HfSe₂, 2D sheet, ε_biax = -0.8% in plane
functional: HSE06@PBE
theoretical minimum direct energy gap: 2.364 eV

rhombohedral Li₂TaNbS₆ (R3̄, #148)
functional: SevenNet-0 (machine-learned potential)
cell volume per atom: 19.0 A^3/atom

Fe7Ni (Im-3m), +0.8% biaxial strain in the (111) plane
functional: DFT-PBE
magnetic moment: 2.29 Bohr magnetons per atom

orthorhombic ordered Mg₀.₂₅Zn₀.₇₅O (Pmm2, #25), -2% (001) biaxial strain
functional: DFT (LDA)
theoretical electronic band gap: 1.15 eV
observed: Mg0.25Zn0.75O (alloy, P63mc): band gap 3.83 eV (film, optical absorption)

MgGeP2 (R-3m)
functional: DFT (r2SCAN)
cell volume per atom: 17.7 A^3/atom

TaWSe2Te2 (P-6m2), -0.75% biaxial strain in the (0001) plane
functional: DFT (LDA)
N(E) within ~0.2 eV of E_F: 0.811 states/eV per atom

monoclinic Ag₂PbSnS₄ (C2/m, #12), +0.8% [100] uniaxial strain
functional: PET-MAD-S 1.6 (machine-learned potential)
elastic strain energy: 0.197 meV per atom
uniaxial stress σ (positive in tension): 0.378 GPa

tetragonal ordered In₀.₇₅Ga₀.₂₅Se (I422, #97), +2.4% (110) biaxial strain
functional: DFT-PBE
cell volume per atom: 29.0 A^3/atom

rock-salt MgO, +0.75% [110] uniaxial strain
functional: DFT-PBE
remark: without LO-TO splitting
highest Γ-point phonon frequency: 381 cm⁻¹
observed: unstrained MgO (rocksalt, Fm-3m): highest zone-centre phonon 396 cm⁻¹ (single crystal, 300 K, infrared spectroscopic ellipsometry)

TiSiO4 (Cmmm), -2% biaxial strain in the (001) plane
functional: rigid-ion Morse (force field)
cell volume per atom: 9.1 A^3/atom

CaZn3O4 (Amm2)
functional: DFT-PBE
cell volume per atom: 14.2 A^3/atom

Ba2ZrHfO6 (P4/mmm), on the lattice of Ba2ZrTiO6
functional: DFT-PBE
average nearest-neighbor distance: 2.233 Å
average distance from the Hf site to its 6 nearest neighbors: 2.063 Å